Within r²SCAN+D3(BJ)-ATM, LiIrS2 [P-3m1, trigonal] (remark: doubtful) is found to have an electron effective mass of 0.58 electron masses.

SrPb2O2Br2 [C2/m, monoclinic] (cell parameters taken from SrPb2O2Cl2) was studied in DFT-HSE06, where its theoretical smallest direct gap equals 3.301 eV.

Within BEEF-vdW, CaCu [Cmcm, orthorhombic] (remark: without LO-TO splitting) is found to have a highest zone-center phonon of 182 cm⁻¹.

Within DFT-PBEsol, TaVIr6Al4 [I4/mmm] (+2.4% uniaxial strain along [001]) is found to have a theoretical band gap of 0.00 eV.

Within PET-OMat-S (machine-learned potential), Ir2Zn3 [P-3m1] is found to have a formation energy of -0.04 eV per atom.

Zn2LaSi2 [P4/mmm, tetragonal] (cell parameters taken from Mg2LaSi2) was studied in DFT-PBEsol, where its density of states within about 0.2 eV of the Fermi level equals 0.324 states/eV per atom, its Drude plasma energy (mean over directions) equals 4.632 eV, its Drude plasma energy (in the basal plane) equals 4.670 eV, its Drude plasma energy (along c) equals 4.554 eV, its resistivity times mean free path, ρλ (mean over directions) equals 17.36 10⁻¹⁶ Ω m² and its resistivity times mean free path, ρλ (in the basal plane) equals 16.87 10⁻¹⁶ Ω m².

Within DFT (LDA), PbHg2MgTe2S2 [C2] (remark: doubtful: it includes the strain energy of another functional's geometry) is found to have a formation energy of -0.40 eV per atom.

Within DFT-r2SCAN, AsNO [P3_2, trigonal] (cell parameters taken from PNO) (remark: without LO-TO splitting) is found to have a highest zone-center phonon of 1052 cm⁻¹.

Within DFT-HSE06, MgHfIrZn [F-43m, cubic] (cell parameters taken from MgTiIrZn) is found to have a theoretical band gap of 0.00 eV.

Hg6S2Te3Se [P1, triclinic] was studied in DFT-PBEsol, where its transverse speed of sound in a polycrystal equals 1.329 km/s and its elastic Debye temperature equals 143.1 K.

Ca2IrZnC [P4/mmm, tetragonal] was studied in DFT (LDA) (remark: doubtful: it includes the strain energy of another functional's geometry), where its formation energy equals -0.24 eV per atom.

GeBiTe3 [P-31m, trigonal] was studied in SCAN+rVV10, where its formation energy equals -0.11 eV per atom.

Within PET-MAD-S 1.6+D3(BJ) (machine-learned potential), selenium monosulfide (SeS) [P1, triclinic] (remark: doubtful: it relaxed to a cell whose proportions differ from the given one's by over 8%; without LO-TO splitting) is found to have a highest zone-center phonon of 437 cm⁻¹.

Within AM05, lutetium pyrosilicate (Lu2Si2O7) [C2/m, monoclinic] is found to have a volume of 12.6 Å³ per atom. Measurements on it find a volume of 12.51 Å³/atom (293 K, diffraction).

Pt2Zn4AlSi [P-6m2] was studied in DFT-PBEsol, where its lowest optical phonon at the zone centre (negative if imaginary) equals 46.94 cm⁻¹, its resistivity from phonons at 300 K (in the basal plane) equals 7.865 μΩ cm, its resistivity from phonons at 300 K (along c) equals 53.48 μΩ cm, its electron-phonon coupling constant λ equals 0.259 and its electrons' mean free path at 300 K equals 17.83 nm.

Within PET-OMat-S (machine-learned potential), GaAl3N4 [R-3m, rhombohedral] (uniaxially strained by -1.5% along [1-100]) is found to have a volume of 8.7 Å³ per atom.

LaYRu2Co2B4 [C222, orthorhombic] (uniaxially strained by +1.5% along [100]) was studied in BEEF-vdW, where its density of states within about 0.2 eV of the Fermi level equals 0.278 states/eV per atom, its energy relative to the unstrained cell equals 2.586 meV/atom and its uniaxial stress, positive in tension equals 4.115 GPa.

Within TM, NbTaMo4 [Cmmm, orthorhombic] is found to have a density of states within about 0.2 eV of the Fermi level of 0.432 states/eV per atom.

ZrTaAlC [P-6m2, hexagonal] was studied in MACE-MPA-0 (machine-learned potential), where its lowest optical phonon at the zone centre (negative if imaginary) equals 57.25 cm⁻¹.

TiIrBi [F-43m, cubic] was studied in DFT-PBEsol, where its volume equals 20.2 Å³ per atom.

Within M05, Al3BSb4 [Pmm2, orthorhombic] is found to have a theoretical band gap of 1.51 eV.

Within DFT-PBEsol, MnCo2Pb3 [Cmmm, orthorhombic] is found to have a bulk modulus of 97 GPa.

Within mBEEF, TaTiGe2Si2 [Amm2, orthorhombic] is found to have a volume of 14.9 Å³ per atom.

Ba2MgTe2F2 [P-4m2] was studied in HLE17, where its electron effective mass equals 0.40 electron masses.

Ti2Rh [I4/mmm, tetragonal] was studied in WC, where its density of states within about 0.2 eV of the Fermi level equals 0.464 states/eV per atom and its mean Fermi velocity equals 4.215 10⁵ m/s.

Within DFT (LDA), RuPtGaAl [F-43m, cubic] is found to have a formation energy of -0.67 eV per atom.

lithium hexafluorogermanate (Li2GeF6) [P-31m, trigonal] was studied in DFT-HSE06, where its theoretical band gap equals 8.94 eV.

Zr2AgIn [Pmm2] was studied in DFT (LDA), where its density of states within about 0.2 eV of the Fermi level equals 0.810 states/eV per atom and its mean Fermi velocity equals 2.873 10⁵ m/s.

Within r²SCAN+D3(BJ)-ATM, SnSiO4 [Pnc2, orthorhombic] is found to have a static dielectric constant of 15.7.

Within DFT-HSE06, rock-salt gallium telluride is found to have a volume of 25.1 Å³ per atom. As measured, GaTe (C2/m) has a volume of 29.94 Å³/atom (diffraction).

Within DFT-HSE06, SrAsH [P2_1/m, monoclinic] (-1.6% isotropic strain within the (010) plane) (remark: without LO-TO splitting) is found to have a highest zone-center phonon of 1999 cm⁻¹.

Within r²SCAN+D3(BJ), Na2AsPS4 [P1] is found to have a theoretical band gap of 1.70 eV.